As measured, Al2O3 (hR10, R-3c) has a band gap of 8.7 eV (ceramic, >99% purity). r2SCAN meta-GGA gives aluminum(III) oxide (Al2O3) (No. 115) a computed min. direct gap of 0.995 eV.
Measurements on NaNO3 (R-3c) at ambient pressure find a volume of 12.48 Å³/atom (293 K, diffraction). DFT-LDA predicts that soda niter (NaNO3) (under 6 GPa pressure) has a volume of 10.0 Å^3/atom.
SevenNet-l3i5 (machine-learned potential) predicts that W3TaSi8 (No. 47) has a bulk modulus B of 213 GPa.
When Sn (Fd-3m) is measured, the volume is 34.19 Å³/atom (diffraction). r2SCAN meta-GGA predicts that α-Sn (Fd-3m) has a volume of 35.4 Å^3/atom.
PBE+U predicts that LiAgNiF4 (P4122) has a formation energy per atom of -2.23 eV atom⁻¹.
DFT (PBEsol) gives a two-dimensional (2D) nanosheet of PtSe a work function of 4.99 eV.
MACE-MPA-0+D3(BJ) (machine-learned potential) predicts that lutetium orthoaluminate (LuAlO3) (No. 155) has a formation energy per atom of -3.46 eV atom⁻¹.
Stillinger-Weber (force field) predicts that HgCd2Se3 (No. 156) has a bulk modulus B of 53 GPa.
Experimentally, AgBr (Fm-3m) has a volume of 24.07 Å³/atom (diffraction). PET-OMat-S (machine-learned potential) gives AgBr (Fm-3m) a volume of 24.9 Å^3/atom.
MACE-MPA-0 (machine-learned potential) predicts that Sn3SSe2 (No. 164) (under 4.5 GPa pressure) has a lowest zone-center optical phonon frequency (negative if imaginary) of 65.56 cm^-1.
DFT (PBE) gives Ga2CuInO4 (No. 187) ((10-10)-plane biaxial strain: -1.6%) an energy difference ΔE with respect to the unstrained lattice of 6.642 meV atom⁻¹ and an average of the two in-plane principal stresses (tension taken as positive) of -5.531 GPa.
DFT-LDA predicts that WHfC2 (No. 166) has a volume of 10.9 Å^3/atom.
In the lab, unstrained SiC (cubic, F-43m) shows an electron mass of 0.345 m_e (average mass at X valley). GFN1-xTB (tight binding) gives 3C-carborundum (No. 216) (+1.2% shear deformation between [001] and [110]) (remark: doubtful) a conduction-band effective mass of 0.43 m₀.
HSE06 hybrid DFT gives ZrHfSc4Ba2O12 (No. 6) (under 8 GPa pressure) a computed VBM–CBM gap of 5.11 eV.
optB88-vdW gives InCu (No. 221) a density of electronic states g(E) within roughly 0.2 eV on either side of the Fermi level of 0.393 states/eV per atom and an average electron speed at the Fermi level of 11.18 10⁵ m/s.
As measured, Ru (P63/mmc) has a volume of 13.55 Å³/atom (diffraction). EAM (force field) gives face-centered cubic elemental ruthenium a volume of 14.3 Å^3/atom.
DFT (PBE) predicts that NaNO2 (Imm2) has a conduction-band effective mass of 3.28 m₀.
Measurements on LiInS2 (orthorhombic wurtzite-type (beta-NaFeO2 type), Pna21) find a band gap of 3.57 eV (single crystal, 300 K, optical absorption edge). GW (G0W0@PBE) predicts that lithium indium disulfide (LiInS2) (No. 156) has a computed VBM–CBM gap of 1.98 eV.
DFT (PBE) predicts that ZrSnCa2O6 (No. 225) (remark: without LO-TO splitting) has a highest-frequency Γ mode without LO–TO splitting of 839 cm^-1.
DFT (PBE) gives CaAl2Si2-type BaCd2As2 (P-3m1) a volume of 28.5 Å^3/atom.
RPBE gives HgCd3STe3 (No. 6) a volume of 34.4 Å^3/atom.
PET-OMat-S (machine-learned potential) gives MoW2Si6 (No. 21) ((001)-plane biaxial strain: -1%) an energy difference ΔE with respect to the unstrained lattice of 3.034 meV atom⁻¹ and an average of the two in-plane principal stresses (tension taken as positive) of -3.678 GPa.
rev-vdW-DF2 predicts that NbSnS2Se2 (P3m1) (-1.6% biaxial strain in the (0001) plane) has a strain perpendicular to the (0001) plane of 0.948 %.
Experimentally, Rh (Fm-3m) has a volume of 13.75 Å³/atom (diffraction). GFN1-xTB (tight binding) predicts that hcp Rh (P63/mmc) has a volume of 14.4 Å^3/atom.